First-principles data

Compound; Space group; Method; Remark; Result; experiment
olivine dilithium tetrachlorozincate; -; r2SCAN meta-GGA; without LO-TO splitting; ω_max(Γ) 350 cm^-1; Li2ZnCl4 (Fd-3m): highest zone-centre phonon = 291 cm⁻¹ (powder, FT-Raman spectroscopy)
tetragonal ZrCuGe2; P4/nmm; r2SCAN meta-GGA; -; "vibrational free energy at 50 K 30 meV/atom; vibrational free energy at 100 K 27 meV/atom; vibrational free energy at 200 K 10 meV/atom; vibrational free energy at 298 K -19 meV/atom; vibrational free energy at 600 K -150 meV/atom; vibrational free energy at 1000 K -384 meV/atom"; -